DFT results

B2 RuTi [Pm-3m], uniaxially strained by -1.2% along [110]
functional: PET-OMat-S (machine-learned potential)
cell volume per atom: 14.5 Å^3/atom
experimental value: unstrained RuTi (Pm-3m): volume = 14.47 Å³/atom (diffraction)

Hf2VN3 [Immm], no spin
functional: r2SCAN meta-GGA
remark: doubtful: it includes the strain energy of another functional's geometry
ΔE with respect to the FM-initialized state: 494.5 meV per V atom

RuWNb₂O₈ [Cmm2], (001)-plane biaxial strain: -1%
functional: GGA-PBE
cell volume per atom: 11.4 Å^3/atom

chlorargyrite (silver chloride), (111)-plane biaxial strain: -3%
functional: GGA-PBEsol
theoretical direct band gap: 3.005 eV
experimental value: unstrained AgCl (Fm-3m): smallest direct gap = 5.15 eV (single crystal, direct transition at zone centre)

body-centered cubic sodium
functional: r²SCAN+D3(BJ)
electronic density of states near the Fermi level (within about 0.2 eV): 0.432 states/eV per atom
mean Fermi speed: 11.29 10⁵ m/s
Hill-averaged shear modulus GH: 3.02 GPa
VRH Young's modulus: 8.07 GPa
C11: 9.23 GPa
C12: 7.57 GPa
experimental value: shear modulus = 1.7 GPa (295 K, acoustic), Young's modulus = 6.8 GPa (bcc), C11 = 7.4 GPa (bcc, single crystal, 300 K, adiabatic), C12 = 6.3 GPa

PbZrO3 [Amm2], at 6 GPa
functional: PET-OMat-S (machine-learned potential)
cell volume per atom: 14.3 Å^3/atom
experimental value: PbZrO3 (Amm2) at ambient pressure: volume = 14.36 Å³/atom (diffraction)

SnSi₁₁ [P3m1]
functional: GFN1-xTB (tight binding)
C44: 34.00 GPa
VRH Poisson's ratio: 0.290
empirical Vickers hardness estimate: 5.870 GPa
longitudinal sound velocity vl (polycrystalline): 7.093 km/s
vt (polycrystal): 3.859 km/s
Debye temperature from elastic constants: 452.9 K

Cd₄SSeTe₂ [R3m]
functional: GGA-PBEsol
enthalpy of formation: -0.45 eV atom⁻¹

LaIn2 [Imma]
functional: SevenNet-l3i5 (machine-learned potential)
cell volume per atom: 28.5 Å^3/atom

PbRb₂O₂ [P2₁2₁2₁]
functional: HSE06@PBE
theoretical direct band gap: 3.605 eV

ReO3-type aluminium fluoride, (001)-plane biaxial strain: -1%
functional: GW (G0W0 from PBE)
theoretical bandgap: 12.55 eV
experimental value: unstrained AlF3 (R-3c): band gap = 11.0 eV (approximate value)

InAlO₃ [R32]
functional: GGA-PBEsol
enthalpy of formation: -2.32 eV atom⁻¹

NiTiO3 [R3c], +2% biaxial strain in the (0001) plane, other dimensions held
functional: r2SCAN meta-GGA
theoretical bandgap: 2.29 eV

ordered Ga₀.₂₅Al₀.₇₅Sb [Pmm2]
functional: GGA-PBEsol
cell volume per atom: 27.8 Å^3/atom

Tl6SiGeF14 [Cmmm], at 4.5 GPa
functional: r2SCAN meta-GGA
me*: 0.48 m_0

Sn₆Re₆Lu [P6/mmm], (0001)-plane biaxial strain: +1.2%
functional: GGA-PBEsol
strain component in the direction normal to (0001): -0.903 %

WHfSe₂Te₂ [P2/m]
functional: GGA-PBEsol
remark: doubtful: it relaxed to a cell whose proportions differ from the given one's by over 8%
cell volume per atom: 23.9 Å^3/atom

BiKO₂ [R-3m]
functional: GGA-PBE
enthalpy of formation: -1.31 eV atom⁻¹

monoclinic sodium hexafluoroscandate
functional: PET-MAD-S 1.6 (machine-learned potential)
cell volume per atom: 12.9 Å^3/atom
experimental value: volume = 13.20 Å³/atom (diffraction)

niobium [Im-3m]
functional: TPSS
electronic density of states near the Fermi level (within about 0.2 eV): 1.546 states/eV per atom
mean Fermi speed: 5.533 10⁵ m/s

beta-tridymite silica [P6₃/mmc], (0001)-plane biaxial strain: +2.4%
functional: PBE0@PBE
theoretical bandgap: 7.73 eV
experimental value: unstrained SiO2 (phase not stated): band gap = 9.0 eV (indirect)

MgP2SnS6, sheet, -0.8% biaxial strain in its plane
functional: HSE06@PBE
ionization potential: 6.05 eV

TiHfSi₄N₈ [Pm]
functional: r²SCAN+rVV10
remark: doubtful
me*: 1.71 m_0

Al₄Ba [I4/mmm], (001)-plane biaxial strain: +4.5%
functional: DFT-LDA
strain component in the direction normal to (001): -3.740 %

cubic hafnia [Fm-3m]
functional: GW (G0W0 from PBE)
theoretical direct band gap: 5.430 eV
experimental value: HfO2 (phase not stated): smallest direct gap = 5.9 eV

Al₈C₄S₃O [R3m], (0001)-plane biaxial strain: +1%
functional: GGA-PBEsol
theoretical bandgap: 0.31 eV

VRuBi₂O₆ [P4/mmm], 4 GPa
functional: GGA-PBEsol
cell volume per atom: 11.6 Å^3/atom

AgYS2 [R-3m], on the lattice of NaYS2
functional: GGA-PBEsol
mean distance to the closest neighbouring atom: 2.781 angstrom
mean Ag-site bond distance (CN = 6): 2.859 angstrom

Zn6GaAl3O12 [Cm]
functional: r2SCAN meta-GGA
remark: doubtful: it includes the strain energy of another functional's geometry
enthalpy of formation: -2.17 eV atom⁻¹

PbLi₂GeS₄ [I-4]
functional: GGA-PBEsol
hole conductivity effective mass (directional harmonic mean): 0.959 m_0

VHf₂Se₆, isolated sheet, -2.4% in-plane biaxial strain
functional: GGA-PBEsol
net magnetization: 0.13 μ_B/atom

iron palladium [Pm-3m], 3 GPa
functional: PET-OMat-S (machine-learned potential)
remark: not the ground state
cell volume per atom: 13.2 Å^3/atom